| crystal | symmetry | case | measured | method | remark | result |
|---|---|---|---|---|---|---|
| RhNbO4 | P-1 | - | - | DFT (r2SCAN) | - | E$_{f}$ -2.03 eV atom⁻¹ |
| CrMoBr6 | P42/m | - | - | r2SCAN+U+rVV10 | - | D$_{calc}$ 4.39 g cm⁻³; energy relative to competing phases 49 meV/atom |
| CaCoSiO4 | Pnma | - | - | DFT (r2SCAN) | the magnetic order is undecided | net magnetization 0.43 μB per atom |
| Lu$_{2}$NCl$_{3}$ | P2$_{1}$/m | - | - | hybrid DFT (HSE06) | - | mean atomic volume 21.6 Å³ per atom |
| BaCaPb | Pnma | - | - | r2SCAN with spin-orbit coupling | - | VBM spin splitting (r2SCAN) 0.000 meV; Rashba spin-orbit coupling strength at the top of the valence band in r2SCAN 0.00 eV Å; spin splitting at the bottom of the conduction band with the r2SCAN meta-GGA 0.000 meV; CBM Rashba splitting parameter calculated with r²SCAN 0.00 eV Å; valley splitting Δ$_{v}$ of the valence band edge at the r²SCAN level 0.000 meV |
| MgCdO2 | P4/mmm | - | - | DFT (r2SCAN) | - | mean atomic volume 11.6 Å³ per atom |
| CsNaGa2H8 | R-3 | - | - | DFT (r2SCAN) | - | mean atomic volume 16.7 Å³ per atom |
| Rb2SbCl6 | I41/amd | - | - | HSEsol | - | computed direct band gap 0.96 eV; D$_{calc}$ 3.14 g cm⁻³; energy relative to competing phases -1 meV/atom |
| HfTa2Os4IrB2 | P4/mbm | - | - | DFT (PBE) | - | mean atomic volume 14.0 Å³ per atom |
| IrF$_{3}$ (iridium trifluoride) | R$\bar{3}$c | - | - | hybrid DFT (HSE06) | - | computed direct band gap 3.44 eV |
| Pt$_{2}$GaI$_{7}$ | I4$_{1}$ | compare: mixture | - | DFT (PBEsol) | - | PBEsol band gap 0.87 eV |
| cubic potassium calcium fluoride | - | - | KCaF3 (Pnma): density 2.67 g/cm³ (single crystal, laser host, lightly Yb-doped) | vdW-DF-cx | - | D$_{calc}$ 2.59 g cm⁻³; energy relative to competing phases 24 meV/atom |
| Ca$_{2}$C$_{6}$S | R$\bar{3}$m | - | - | r2SCAN+rVV10 | - | mean atomic volume 13.8 Å³ per atom |
| Na$_{2}$Cu$_{4}$S$_{3}$ | P$\bar{3}$1m | - | Na2Cu4S3 (C2/m): volume 16.50 Å³/atom (diffraction) | r2SCAN+rVV10 | - | mean atomic volume 17.5 Å³ per atom |
| Li$_{2}$(ClO$_{2}$)(ClO$_{4}$) | Pmn2$_{1}$ | - | - | hybrid DFT (HSE06) | - | computed band-gap energy 5.10 eV |
| cubic Ba$_{2}$BiTaO$_{6}$ | - | - | - | DFT (r2SCAN) | - | mean atomic volume 15.9 Å³ per atom |
| MnThTe$_{3}$ | Cmcm | - | - | r2SCAN+rVV10 | - | E$_{f}$ -1.10 eV atom⁻¹ |
| AgRuF$_{8}$ | P4/nmm | - | - | DFT (PBE) | - | mean atomic volume 21.6 Å³ per atom |
| La2FeO2S2 | Pccm | - | - | DFT (r2SCAN) | - | net magnetization 0.00 μB per atom |
| SrBiO$_{2}$Cl | P2$_{1}$/m | - | - | r2SCAN+rVV10 | - | D$_{calc}$ 5.62 g cm⁻³; energy relative to competing phases 29 meV/atom; cohesive energy per atom 4.57 eV atom⁻¹ |
| LiTiO2 | I41/amd | - | - | DFT (r2SCAN) | - | net magnetization 0.00 μB per atom |
| ordered SrZr$_{0.5}$Ti$_{0.5}$O$_{3}$ | I4/m | - | - | r2SCANh | - | computed band-gap energy 3.99 eV |
| La$_{2}$BiI$_{5}$ | C2/m | - | - | an optimally tuned hybrid (PBE-based) | - | short-range HFX fraction α$_{SR}$ (tuned) 20.7 %; spread Ω of the Wannier function used in the optimal tuning 5.05 Å² |
| Ra$_{2}$BiTaO$_{6}$ | R3 | - | - | hybrid DFT (HSE06) | - | E$_{f}$ -2.43 eV atom⁻¹ |